{"compound": "Hg2PbS2Se", "space_group": "I-4m2", "method": "PBE", "elastic tensor component C44 [GPa]": -83.29}
{"compound": "PdCo₂Pt₃Ni₂", "space_group": "P4mm", "method": "EAM (force field)", "elastic tensor component C44 [GPa]": 91.10}
{"compound": "fcc copper", "method": "PBE", "elastic tensor component C44 [GPa]": 78.44, "measured": "C44 75.4 GPa (single crystal, 298 K, adiabatic)"}
{"compound": "SnSe", "space_group": "P42/mmc", "method": "PET-OMat-S (machine-learned potential)", "elastic tensor component C44 [GPa]": 4.28, "Poisson's ratio from the Hill-averaged bulk and shear moduli": 0.395, "aggregate compressional wave velocity VP [km s⁻¹]": 2.791, "transverse sound velocity vt of the polycrystalline aggregate [km s⁻¹]": 1.163, "elastic Debye temperature θD [K]": 124.4, "measured": "SnSe (Pnma): transverse speed of sound 1250 m/s (ultrasonic pulse echo), Debye temperature 141 K (from elastic constants, ultrasonic pulse echo); SnSe (α, Pnma): Poisson's ratio 0.22, longitudinal speed of sound 2717 m/s, or 2.717 km/s"}
{"compound": "Nb₃Mo₃Co₇", "space_group": "R3m", "method": "MACE-MPA-0 (machine-learned potential)", "elastic tensor component C44 [GPa]": 71.26}
{"compound": "Hf2Ta3V2C7", "space_group": "R3m", "method": "MACE-MPA-0 (machine-learned potential)", "elastic tensor component C44 [GPa]": 225.9}
{"compound": "Al₂NP", "space_group": "R3m", "method": "PET-OMat-S (machine-learned potential)", "elastic tensor component C44 [GPa]": 55.06}
{"compound": "B2 cobalt aluminide", "space_group": "Pm-3m", "method": "r²SCAN", "elastic tensor component C44 [GPa]": 163.2, "Poisson's ratio from the Hill-averaged bulk and shear moduli": 0.226, "aggregate compressional wave velocity VP [km s⁻¹]": 7.710, "transverse sound velocity vt of the polycrystalline aggregate [km s⁻¹]": 4.590, "elastic Debye temperature θD [K]": 675.2, "measured": "Debye temperature 630 K (calorimetric, adiabatic low-temperature calorimetry)"}
{"compound": "LuSi₂NbO₈", "space_group": "I-4m2", "method": "SevenNet-l3i5+D3(BJ) (machine-learned potential)", "elastic tensor component C44 [GPa]": 87.55, "Poisson's ratio from the Hill-averaged bulk and shear moduli": 0.320, "aggregate compressional wave velocity VP [km s⁻¹]": 7.806, "transverse sound velocity vt of the polycrystalline aggregate [km s⁻¹]": 4.020, "elastic Debye temperature θD [K]": 603.7}
{"compound": "Co₅Ag₂Cu", "space_group": "P3m1", "method": "MACE-MPA-0 (machine-learned potential)", "elastic tensor component C44 [GPa]": 36.36, "Poisson's ratio from the Hill-averaged bulk and shear moduli": 0.332, "aggregate compressional wave velocity VP [km s⁻¹]": 4.820, "transverse sound velocity vt of the polycrystalline aggregate [km s⁻¹]": 2.418, "elastic Debye temperature θD [K]": 343.2}
{"compound": "Co6ZnGeC2", "space_group": "P4/mmm", "method": "MACE-MPA-0 (machine-learned potential)", "elastic tensor component C44 [GPa]": 55.66}
{"compound": "Ti4VC5", "space_group": "R-3m", "method": "PET-OMAD-S (machine-learned potential)", "elastic tensor component C44 [GPa]": 180.1}